{"formula": "PtAu2", "sg": "P-3m1", "xc": "DFT-r2SCAN", "cell volume per atom [Å³/atom]": 17}
{"formula": "F8 Ge2 Zr1", "sg": "C2/m", "xc": "vdW-DF2", "remark": "doubtful: it relaxed to a cell whose proportions differ from the given one's by over 8%", "cell volume per atom [Å³/atom]": 16}
{"formula": "zirconium titanium chromium nitride (Zr2Ti2CrN5)", "sg": "I4mm", "xc": "DFT-r2SCAN", "remark": "not the ground state", "cell volume per atom [Å³/atom]": 11}
{"formula": "ZnTe", "sg": "P63mc", "experiment": "ZnTe (F-43m): volume 28.22 Å³/atom (diffraction)", "xc": "bond-order (force field)", "cell volume per atom [Å³/atom]": 27}
{"formula": "Mn4Co8ZnIn3", "sg": "Pm-3m", "xc": "DFT-PBEsol", "cell volume per atom [Å³/atom]": 12}
{"formula": "Cd1 Na2 S3 Se1 Si1", "sg": "Cm", "xc": "PET-OMAD-S (machine-learned potential)", "cell volume per atom [Å³/atom]": 21}
{"formula": "Ta2Nb2Mn", "sg": "I4/mmm", "xc": "PET-OMat-S (machine-learned potential)", "cell volume per atom [Å³/atom]": 17}
{"formula": "tantalum indium tin carbide (Ta4InSnC2)", "sg": "Amm2", "xc": "SevenNet-l3i5 (machine-learned potential)", "cell volume per atom [Å³/atom]": 16}
{"formula": "calcium tin oxide (Ca2SnO4)", "sg": "Pbam", "experiment": "volume 13.02 Å³/atom (diffraction)", "xc": "DFT-PBEsol", "cell volume per atom [Å³/atom]": 13}
{"formula": "intermetallic Ti2Nb", "sg": "I4/mmm", "xc": "DFT-r2SCAN", "cell volume per atom [Å³/atom]": 17}
{"formula": "baddeleyite TiO2", "experiment": "volume 8.68 Å³/atom (diffraction)", "xc": "SevenNet-0 (machine-learned potential)", "cell volume per atom [Å³/atom]": 10}
{"formula": "Ag4 As3 Sb1 Se8", "sg": "R-3m", "xc": "DFT-PBEsol", "cell volume per atom [Å³/atom]": 21}